First-principles data

HSE gives HgPbS₂ [P4̄m2, #115] (external pressure of 2 GPa) a relative change in volume ΔV/V0 of -3.877 %.

GGA-PBEsol gives SrCa₂Au [P4mm, #99] a computed bandgap of 0.00 eV.

r²SCAN gives Ti₂RuCu [P4/mmm, #123] a formation energy per atom of -0.42 eV atom⁻¹.

LDA predicts that Ag₂GaBSe₂S₂ [C2, #5] has an electron effective mass of 0.14 mₑ.

WC gives MgWRh₂ [P4/mmm, #123] a lowest optical phonon frequency at Γ (imaginary shown as negative) of 139.3 cm^-1.

SOGGA11 gives In2SnGeBi2 [Pm] an atomic volume of 27.1 Å^3/atom.

HSE gives Ti₄IrAu [P4/mmm, #123] (remark: without LO-TO splitting) a highest phonon wavenumber at q = 0 (without LO–TO splitting) of 364 cm^-1.

LDA predicts that hafnon (HfSiO₄) has an atomic volume of 10.5 Å^3/atom. In experiments on HfSiO4 (I41/amd), the volume is 10.73 Å³/atom (diffraction).

r²SCAN predicts that NbRuCo₂ [P4/mmm, #123] (strained +3% in shear between [001] and [110]) has a mean density of states in a window of roughly ±0.2 eV centred on EF of 0.907 states/eV per atom, an average electron speed at the Fermi level of 3.541 10⁵ m/s, an energy relative to the unstrained structure of 6.249 meV per atom and a shearing stress (τ) of 5.316 GPa.

r²SCAN predicts that Rb₂CaMgF₆ [Fm3̄m, #225] (external pressure of 3 GPa) has a computed direct band gap of 8.251 eV.

MACE-MPA-0 (machine-learned potential) predicts that Al₃NP₂ [Imm2, #44] (remark: without LO-TO splitting) has a highest phonon wavenumber at q = 0 (without LO–TO splitting) of 594 cm^-1.

LDA predicts that MnNbPt₂ [P4/mmm, #123] has a formation energy per atom of -0.49 eV atom⁻¹.

r2SCAN+rVV10 predicts that CaMnSiCO₆ [R3, #146] has an atomic volume of 11.8 Å^3/atom.

HSE gives ScRuCo₂C [P4/mmm, #123] a mean density of states in a window of roughly ±0.4 eV centred on EF of 0.295 states/eV per atom, an electron spin polarization in an energy window around EF of 25.86 % and a maximum site-projected spin moment of 1.708 Bohr magnetons.

DD-RSH-CAM gives Zn2SSe [P-4m2] (+2.4% biaxial strain in the (001) plane, other dimensions held) a computed direct band gap of 3.211 eV.

r²SCAN predicts that ordered FrMnBr₂.₅Cl₀.₅ [Amm2, #38] (remark: not the ground state) has a formation energy per atom of -1.75 eV atom⁻¹.

r²SCAN predicts that FrRb₂Ag₃Bi₂ [R3̄m, #166] has an atomic volume of 36.6 Å^3/atom.

HSE gives Cr₂O [P3̄m1, #164] (in the unit cell of V₂O) a computed bandgap of 0.00 eV.

GGA-PBEsol gives MgLa₂VO₆ [R3̄, #148] a lowest optical phonon frequency at Γ (imaginary shown as negative) of 14.29 cm^-1.

SevenNet-0 (machine-learned potential) predicts that BeZnCd₂S₄ [P4̄2m, #111] (remark: doubtful: the cell and its end members may not have kept one structure) has an E_mix (ref. BeCd₃S₄ and BeZn₃S₄, both P4̄3m) of 13.55 meV per atom.

PET-MAD-S 1.6+D3(BJ) (machine-learned potential) gives In₂BSb₃ [P3m1, #156] a formation energy per atom of 0.22 eV atom⁻¹.

HSEsol gives Sr₂MnMgO₂Se₂ [Cm, #8] a directional harmonic mean hole mass ⟨1/mh*⟩⁻¹ of 0.890 mₑ and a maximum site-projected spin moment of 3.985 Bohr magnetons.

PET-OMAD-S (machine-learned potential) predicts that Sn₅Si₂C [P3m1, #156] (external pressure of 2 GPa) has a lowest optical phonon frequency at Γ (imaginary shown as negative) of 18.42 cm^-1.

PET-MAD-S 1.6 (machine-learned potential) gives BeMg3Se4 [I-42m] a lowest optical phonon frequency at Γ (imaginary shown as negative) of 92.40 cm^-1.

vdW-DF-C09 predicts that CH₄ [I4̄3m, #217] (external pressure of 0.5 GPa) has a computed direct band gap of 7.816 eV.

r2SCAN+rVV10 predicts that Mn₃Si [Pm3̄m, #221] has a mean density of states in a window of roughly ±0.2 eV centred on EF of 0.798 states/eV per atom, an average electron speed at the Fermi level of 1.936 10⁵ m/s, an electron spin polarization in an energy window around EF of -57.09 % and a maximum site-projected spin moment of 2.476 Bohr magnetons. Measurements on Mn3Si (Heusler type, Fm-3m) find an ordered moment of 0.2 μB (for Mn, Mn II site, approximate).

HSE gives BaYPd₂Al₄ [Amm2, #38] a lowest optical phonon frequency at Γ (imaginary shown as negative) of 73.59 cm^-1.

MACE-MPA-0+D3(BJ) (machine-learned potential) predicts that SrRuTeO₆ [P312, #149] (uniaxial strain ε = -2.4% along [0001]) (remark: without LO-TO splitting) has a highest phonon wavenumber at q = 0 (without LO–TO splitting) of 608 cm^-1.

HSE predicts that Ga2In4N3As3 [Pmm2] has an atomic volume of 19.5 Å^3/atom.

PET-MAD-S 1.6 (machine-learned potential) gives Hf2Ti3MoN6 [P-3m1] (remark: without LO-TO splitting) a highest phonon wavenumber at q = 0 (without LO–TO splitting) of 570 cm^-1.

B3LYP predicts that Rb₂MgGeTe₄ [I4̄2m, #121] (-1.6% biaxial strain parallel to (100)) has a computed bandgap of 1.95 eV.

optB88-vdW gives D019 Ti₃Sn a mean density of states in a window of roughly ±0.2 eV centred on EF of 1.131 states/eV per atom.